HSE06 hybrid DFT predicts that intermetallic RhCuAg₄ (space group Pmmm) has a net magnetic moment μ of 0.16 μB per atom. r2SCAN meta-GGA predicts that CuAu-ordered CuInS₂ has a crystal density of 4.744 g cm⁻³, a ⟨dNN⟩ of 2.357 Å, a unit-cell parameter a of 3.933 Å, a lattice parameter c of 5.488 Å and a ⟨d⟩ from the S site to its 4 NNs of 2.401 Å. Experimentally, it has a = 3.932, c = 5.498 Å (single crystal, single-crystal X-ray diffraction). Experimentally, CuInS2 (roquesite, chalcopyrite type, I-42d) has a density of 4.74 g/cm³ (from X-ray cell).